Zn2InNO2 (Cmc21) was studied in HSE06, where its ρ_calc equals 6.151 g/cc, its average nearest-neighbour interatomic distance equals 2.006 Å, its unit-cell parameter a equals 10.11 Å, its cell parameter along the b axis equals 5.786 Å, its unit-cell parameter c equals 5.381 Å and its average nearest-neighbor distance at the 4-coordinate In site equals 2.113 Å.
Within LC-ωPBE, NaLi2MoF6 (R-3) is found to have a calculated band-gap energy of 10.68 eV.
Within PBEsol, PtNiSi2 (Pmn21) is found to have a formation energy of -0.65 eV/atom.
Within r²SCAN, BVO4 (I-4) is found to have a calculated minimum vertical band gap of 3.307 eV.
ceria (CeO2) (biaxial ε_∥ = +1%, (001) plane) was studied in PBEsol (remark: without LO-TO splitting), where its ω_max(Γ) equals 441 cm^-1. As measured, unstrained CeO2 (cubic fluorite, Fm-3m) has a highest zone-centre phonon of 464 cm⁻¹ (ceramic, 300 K, Raman scattering).
Within rVV10, MgWSe4 (C2/c) is found to have a V/N of 25.5 A^3/atom.
MgVGe (P4/nmm) (external pressure of 4 GPa) was studied in HSE06, where its DOS within ~0.2 eV of E_F equals 0.424 states/eV per atom.
SnGeO4 (Pmmm) (uniaxial [100] strain of +3%) was studied in MACE-MPA-0 (machine-learned potential), where its ΔE vs. the undeformed cell equals 8.513 meV per atom and its σ (uniaxial, tension positive) equals 8.007 GPa.
MgAuZn2 (I-4m2) was studied in PBEsol, where its min. optical phonon freq. at Γ (imag. as negative) equals 99.87 cm^-1, its basal-plane ρ_e-ph at 300 K equals 6.960 μΩ·cm, its c-axis electron-phonon resistivity at 300 K equals 11.00 μΩ·cm, its total EPC strength λ equals 0.366 and its average distance an electron travels between collisions at 300 K equals 14.15 nm.
Within rVV10, ZrTe2 (R-3m) (biaxial ε_∥ = -0.5%, (0001) plane) is found to have a min. optical phonon freq. at Γ (imag. as negative) of 94.01 cm^-1.
Within HSE06, AgAuAl2 (P4mm) is found to have a DOS within ~0.4 eV of E_F of 0.228 states/eV per atom and a largest normal-mode wavenumber at the simulation cell's Brillouin-zone center of 317.6 cm^-1.
Sr2AgAuPSb (Cm) was studied in r²SCAN, where its formation energy equals -0.91 eV/atom.
Within PBEsol, LuGaO3 (Imma) (remark: doubtful) is found to have a harmonic average of the effective mass of holes over crystal directions of 1.337 m_0.
WIr3O8 (R-3) was studied in PBEsol, where its second-order elastic constant C33 equals 458.7 GPa, its second-order elastic constant C44 equals 159.3 GPa, its polycrystalline Poisson's ratio ν (Hill average) equals 0.301, its aggregate compressional wave velocity V_P equals 6.431 km/s, its transverse elastic wave velocity in the polycrystal equals 3.433 km/s and its Θ_D (elastic) equals 534.7 K.
4H-Ag (P63/mmc) (uniaxial [11-20] strain of -1.2%) was studied in r²SCAN+D3(BJ) (remark: doubtful), where its ΔE vs. the undeformed cell equals 0.905 meV per atom.
Within MACE-MPA-0 (machine-learned potential), Y5Ge2O12 (C2/m) is found to have an isotropic shear modulus μ (Hill approximation) of 60.73 GPa, an E_VRH of 160.3 GPa, a polycrystalline Poisson's ratio ν (Hill average) of 0.320, an aggregate compressional wave velocity V_P of 6.675 km/s, a transverse elastic wave velocity in the polycrystal of 3.438 km/s and a Θ_D (elastic) of 483.8 K.
AgAlS2 (P3m1) (+1% (10-10) biaxial strain, out-of-plane dimension fixed) was studied in HSE06, where its calculated band-gap energy equals 2.71 eV. Measurements on unstrained AgAlS2 (I-42d) find a band gap of 3.13 eV (single crystal, room-temperature gap).
YSc2In2N5 (Cm) (biaxial ε_∥ = +3%, (001) plane) was studied in r²SCAN, where its calculated band-gap energy equals 1.61 eV.
Within HSE06, ZrAu2 (I4/mmm) (on the lattice of NbAu2) is found to have a min. optical phonon freq. at Γ (imag. as negative) of 89.16 cm^-1.
Within PBEsol, In2Al3P5 (I-4m2) is found to have a min. optical phonon freq. at Γ (imag. as negative) of 58.16 cm^-1, an average high-frequency dielectric constant of 9.257, an average κ_L at 300 K of 26.66 W/(m·K), a lattice contribution to the thermal conductivity normal to the c axis at 300 K of 31.86 W/(m·K), a mean κ_lat of the monoisotopic crystal at T = 300 K of 26.71 W/(m·K) and a long-wavelength index of refraction (isotropic average) of 3.042.
Within PBEsol+DMFT, Heusler Co2MnSb (Fm-3m) is found to have a largest lasting magnetic moment of any d shell in the paramagnetic regime of 3.599 μB and a maximum equal-time d-shell moment of 3.734 μB.
Within r²SCAN, In2AlGaSe4 (P1) (biaxial ε_∥ = +1.6%, (001) plane) is found to have a ΔE vs. the undeformed cell of 2.135 meV per atom and a half-trace of the in-plane stress tensor (compression negative) of 0.782 GPa.
Sr2ScSbO6 (R-3) was studied in PBEsol, where its effective mass of electrons equals 0.64 m_0.
half-Heusler TiIrAs (F-43m) (at 2 GPa) was studied in HSE06, where its calculated band-gap energy equals 1.74 eV.